First-principles data

According to TPSS, SnSi$_2$CGe$_2$ (Imm2, #44) has a V/N of 20 Å^3/atom.
At the revTPSS level, L11 CuNi shows a V/N of 11 Å^3/atom.
In the lab, TaGa3 (I4/mmm) shows a volume of 16.05 Å³/atom (diffraction). At the DFT (PBEsol) level, TaGa3 (I4/mmm) shows a V/N of 15 Å^3/atom.
According to rev-vdW-DF2, WSbI (P$\bar{6}$m2, #187) (at 4.5 GPa) has a V/N of 23 Å^3/atom.
According to DFT (PBEsol), TaW2N3 (Cm) has a V/N of 10 Å^3/atom.
At the DFT (PBEsol) level, InAlP$_2$ (P3m1, #156) shows a V/N of 23 Å^3/atom.
Measurements on Ge (Fd-3m) find a volume of 22.64 Å³/atom (298 K, diffraction). According to PW91, hexagonal-diamond Ge (P63/mmc) has a V/N of 24 Å^3/atom.
According to DFT (LDA), GeSiC$_2$ (P3m1, #156) (+3.6% biaxial strain in the (11-20) plane) has a V/N of 12 Å^3/atom.